First-principles data

KFeSe₂ [C2/c], +0.75% biaxial strain in the (001) plane by LDA (remark: doubtful) → electron band mass 2.43 m_0
AuZn₂Sn₂ [Ccc2], -0.75% uniaxial strain along [010] by PBE (remark: doubtful) → energy difference ΔE with respect to the unstrained lattice 0.206 meV atom⁻¹
HfSi [Pm-3m] by MACE-MPA-0 (machine-learned potential) → V/N 18.2 Å3/atom; vs expt.: HfSi (Pnma): volume = 16.97 Å³/atom (diffraction)
4H-Ge, -3% biaxial strain in the (0001) plane by PBE → softest optical mode frequency at q = 0 (negative if unstable) 47.59 1/cm
GeZnO₂ [P3m1] by SevenNet-0 (machine-learned potential) → formation energy -1.12 eV/atom
Mo₃ReS₈ [Pmm2], +1.5% uniaxial strain along [010] by GFN1-xTB (tight binding) (remark: doubtful: it relaxed to a cell whose proportions differ from the given one's by over 8%) → calculated electronic band gap 0.00 eV
CdZnTe₂ [P-4m2] by r2SCAN+D3(BJ)-ATM → V/N 31.3 Å3/atom
La₂Mn₁₃Fe₄B₂ [C2/m] by PBE → formation energy 0.05 eV/atom
Ge₅Si [P-3m1], -1% biaxial strain in the (0001) plane by PBEsol → energy difference ΔE with respect to the unstrained lattice 2.659 meV atom⁻¹, avg. in-plane stress (+ = tension) -1.859 GPa
B₃N₂Sb [P-6m2] by r2SCAN+rVV10 (remark: doubtful: two programs disagree under rev-vdW-DF2) → unit-cell edge length c 20.42 Å
SrZrO₃ [R3m] by rigid-ion Morse (force field) → energy relative to the Pm-3m phase 0.00 meV atom⁻¹
CsCl-type ScRu, -1.5% uniaxial strain along [110] by SevenNet-l3i5 (machine-learned potential) → V/N 16.6 Å3/atom; vs expt.: unstrained ScRu (Pm-3m): volume = 16.43 Å³/atom (diffraction)
GdTiO₃ [Pm-3m] by PBEsol → magnetic moment 1.31 μ_B/atom; vs expt.: GdTiO3 (Pnma): saturation moment per atom = 1.216 μB (single crystal, 5 K, vibrating-sample magnetometry at 9 T)
BaS [P6₃/mmc], started as wurtzite by r2SCAN → formation energy -2.31 eV/atom; vs expt.: BaS (NaCl type, Fm-3m): formation enthalpy = -443.5 kJ/mol (298 K)
Sn₂GePb₅ [Pmm2], +3% biaxial strain in the (001) plane, other dimensions held by PBE → density of states within about 0.2 eV of the Fermi energy 0.260 states/eV per atom, energy difference ΔE with respect to the unstrained lattice 13.55 meV atom⁻¹, avg. in-plane stress (+ = tension) 1.685 GPa
W2CoAl5 [P4/mmm], +1.5% uniaxial strain along [100] by PBEsol → V/N 14.3 Å3/atom
Ga₃ScO₆ [R-3], R-3 order with 50% unlike pairs by r2SCAN+D3(BJ) → V/N 10.1 Å3/atom
Sn₂SSe, nanosheet by HSE06 → ionization energy 4.40 eV
Ba3ZrHf2O9 [P4/mmm] by r2SCAN (remark: doubtful: it includes the strain energy of another functional's geometry) → formation energy -3.63 eV/atom
SnP₂ [Pa-3] by PBE+D3(BJ) → V/N 21.2 Å3/atom
Cu₂ZnSnS₄ [Pmn2₁] by PBEsol → V/N 19.5 Å3/atom; vs expt.: Cu2ZnSnS4 (I-4): volume = 20.02 Å³/atom (293 K, diffraction)
Cd2SnZnO4 [Amm2], at 8 GPa by PBE+D3(BJ) (remark: doubtful) → lattice constant a 4.334 Å, unit-cell edge length c 6.888 Å, d_max from O to its first coordination shell 2.310 Å
Ta3W3C5 [Cm] by SCAN (remark: doubtful: it includes the strain energy of another functional's geometry) → formation energy -0.19 eV/atom
NbZrTi2Si4 [Pmmm] by PBE (remark: doubtful: it includes the strain energy of another functional's geometry) → formation energy -0.47 eV/atom
Sn₃GeO₈ [I-42m], at 15 GPa by PBEsol → lattice constant a 4.868 Å, unit-cell edge length c 10.27 Å, crystallographic density Dx 7.596 g/cm^3, mean nearest-neighbour distance 1.913 Å, smallest first-neighbour distance of tin 1.994 Å, d_max from Sn to its first coordination shell 2.149 Å
InB₂N₂P [Amm2] by rVV10 (remark: doubtful) → directional harmonic mean hole mass ⟨1/mh*⟩⁻¹ 0.439 m_0
PbZnS₂ [P-6m2] by PBEsol → calculated direct band gap 1.107 eV
Ni4SiGe3 [Pm], +1.2% shear strain between [001] and [010] by optB88-vdW → density of states within about 0.2 eV of the Fermi energy 0.309 states/eV per atom, energy difference ΔE with respect to the unstrained lattice 0.432 meV atom⁻¹, shear component of the stress tensor 0.825 GPa
Nb₂TiVO₈ [Cm], -1.6% biaxial strain in the (001) plane by PBE → magnetic moment 0.17 μ_B/atom
Sn4GeSi3 [Pm], -3% uniaxial strain along [010], other dimensions held by PBE → density of states within about 0.2 eV of the Fermi energy 0.094 states/eV per atom, energy difference ΔE with respect to the unstrained lattice 7.814 meV atom⁻¹, σ (uniaxial, tension positive) -2.856 GPa
PtP₂SnSe₆ [C2], +1% uniaxial strain along [001], other dimensions held by rev-vdW-DF2 → electron band mass 0.55 m_0
CsBiF₆ [R-3], -1% biaxial strain in the (0001) plane by PBE → static k value 5.9